Computed values

tetragonal ordered Mg$_{0.25}$Zn$_{0.75}$Te (space group I-42m, No. 121) (temperature: 900, bands: hse06, doping: 19) was studied in r²SCAN's bands fitted to HSE06's (with spin-orbit coupling), where its band gap (+) or band overlap (−) of the band structure used, in HSE06 with SOC equals 2.11 eV.
a (11-22)-oriented hexagonal LaHg$_{2}$ surface (space group P6/mmm, No. 191) was studied in DFT-r2SCAN, where its electron work function equals 3.30 eV.
O'3-sodium nickel oxide (space group C2/m, No. 12) (temperature: 300) was studied in DFT-HSE06, where its relative contribution of four-phonon processes to the scattering of heat-carrying modes at 300 K, from the Boltzmann transport equation with HSE06 equals 9.5 % and its phonon mean-free-path at a normalised accumulated thermal conductivity of 0.5 at 300 K (Peierls–Boltzmann equation, HSE06) equals 18.1 nm.
a (010)-oriented orthorhombic Hf$_{2}$Sb$_{3}$Te surface (space group Pnnm, No. 58) was studied in r²SCAN+rVV10, where its electron work function equals 4.27 eV.
Within DFT-r2SCAN, orthorhombic ordered Ag$_{2}$Se$_{2.5}$S$_{0.5}$ (space group Pmmn, No. 59) is found to have a ΔE$_{f}$ of 0.01 eV/atom.
Within r²SCAN+rVV10, orthorhombic ordered SnSe$_{0.5}$S$_{0.5}$ (space group Pmn2$_{1}$, No. 31) is found to have a ΔE$_{f}$ of -0.49 eV/atom.
Within linear response in r²SCAN, orthorhombic YCu$_{6}$In$_{6}$ (space group Immm, No. 71) is found to have an electron-phonon coupling strength from r²SCAN with any correction for spin-orbit interaction of 0.23.
Within r²SCAN+rVV10, trigonal AuSn$_{3}$Se$_{2}$ (space group P-3m1, No. 164) is found to have a B$_{0}$ of 65 GPa.
Measurements on Cd2ZnSe3 (alloy, P63mc) find a band gap of 1.99 eV (295 K, photoluminescence). orthorhombic Cd$_{2}$ZnSe$_{3}$ (space group Imm2, No. 44) was studied in DFT-r2SCAN, where its computed minimum vertical gap between the valence and conduction bands equals 1.19 eV.
Within DFT-PBEsol, ZrMnSi2 (space group Immm) is found to have a magnetization M of 0.00 μB per atom.
orthorhombic dimolybdenum carbide was studied in DFT-r2SCAN, where its average volume per atom equals 12.4 Å3/atom.
Within DFT-r2SCAN, TaW7 (space group P4/mmm) is found to have a ΔE$_{f}$ of -0.05 eV/atom.